[rev-vdW-DF2] AgC2S2O6F6 (P-1, No. 2): cell volume per atom = 13.6 Å³ per atom [expt.: volume = 13.86 Å³/atom (293 K, diffraction)]
[LDA] Sr2IrZn (P21/m, No. 11) (remark: doubtful: it includes the strain energy of another functional's geometry): formation energy from the elements = -0.20 eV/atom
[PBEsol] Sr2CdZnO2Se2 (P3m1, No. 156), using the Sr2CdZnO2S2 cell parameters: bulk modulus B_0 = 83 GPa
[MACE-MPA-0 (machine-learned potential)] CrAg3Se4 (P-43m, No. 215) (remark: without LO-TO splitting): highest-frequency Γ mode without LO–TO splitting = 275 cm-1
[PET-OMat-S (machine-learned potential)] Ga3AlBP5 (R3m, No. 160): formation energy from the elements = -0.30 eV/atom
[rVV10] CSe2 (R-3c, No. 167), P = 1 GPa: cell volume per atom = 26.1 Å³ per atom
[HSE06] rock-salt HgTe (Fm-3m, No. 225), P = 4 GPa: theoretical VBM–CBM gap = 0.00 eV [expt.: HgTe (zincblende, F-43m) at ambient pressure: band gap = 0.0 eV (298 K, zero-gap, direct)]
[HSE06] ordered Cd0.25Zn0.75O (R-3m, No. 166), biaxially strained by -2% in the (0001) plane: theoretical direct gap E_g,dir = 1.962 eV, median of the optical transition energies = 9.280 eV [expt.: Cd0.25Zn0.75O (alloy, P63mc): band gap = 2.46 eV (film, near-band-edge luminescence)]
[LDA] C3H12BN (R3m), at 3 GPa: directionally averaged hole effective mass (harmonic mean) = 2.610 m0
[r2SCAN] ZnCdSe4 (P21/c): directionally averaged hole effective mass (harmonic mean) = 0.406 m0
[PBEsol] AuBiO2 (P63/mmc) (remark: without LO-TO splitting): highest-frequency Γ mode without LO–TO splitting = 634 cm-1
[SOGGA] Ti2V2SSe7 (P3m1, No. 156), using the Ti2Mo2SSe7 cell parameters: density of states N(E) averaged over approximately E_F ± 0.4 eV = 0.475 states/eV per atom, spin polarization ratio near the Fermi energy = -13.62 %, maximum spin magnetic moment on a single atom = 0.898 μB
[PBEsol] Li3N (Cmcm, No. 63): threshold energy for strong absorption (10 per micrometer) = 2.593 eV, optical reflectivity at a wavelength of 589 nm = 22.41 %, 589 nm refractive index = 2.797, Im(ñ) at 589 nm = 0.063, 193 nm refractive index = 1.440, Im(ñ) at 193 nm = 0.290 [expt.: Li3N (P6/mmm): refractive index = 2.12 (at 589 nm, only one index listed)]
[rVV10] C14H8N2 (P21, No. 4), P = 1.5 GPa (remark: doubtful: two programs disagree under rVV10): directionally averaged hole effective mass (harmonic mean) = 2.132 m0
[PBEsol] TiRu6Ge6 (P6/mmm, No. 191): cell volume per atom = 15.0 Å³ per atom
[rVV10] C6H16Al2Cl4N2 (P-1, No. 2): effective mass of electrons = 1.23 m0
[PBEsol] LaCuF6 (R-3m, No. 166): net magnetic moment μ = 0.25 μB per atom
[rVV10] Li2ReBr6 (P-31m, No. 162) (remark: not the ground state; without LO-TO splitting): highest-frequency Γ mode without LO–TO splitting = 262 cm-1
[AM05] In2Al3As3Sb2 (Imm2, No. 44), biaxially strained by +1.5% in the (001) plane: effective mass of electrons = 0.05 m0
[HISS] Hf5MoIr4 (P4/mmm, No. 123): cell volume per atom = 17.5 Å³ per atom
[PBEsol] Fe2Rh5Cu (I4/mmm, No. 139): a-axis lattice constant = 5.311 angstrom, c lattice constant = 7.313 angstrom, mass per unit volume = 11.11 g cm⁻³, ⟨d_NN⟩ = 2.621 angstrom
[PBEsol] Eu2AuGe (Fm-3m), +0.75% shear strain between [001] and [110]: net magnetic moment μ = 3.35 μB per atom
[EAM (force field)] Ni2Cu (P-3m1, No. 164): cell volume per atom = 11.2 Å³ per atom
[PBEsol] Mn3Co2Ni7 (Pmmm, No. 47): density of states N(E) averaged over approximately E_F ± 0.4 eV = 1.309 states/eV per atom, spin polarization ratio near the Fermi energy = 18.58 %, maximum spin magnetic moment on a single atom = 2.819 μB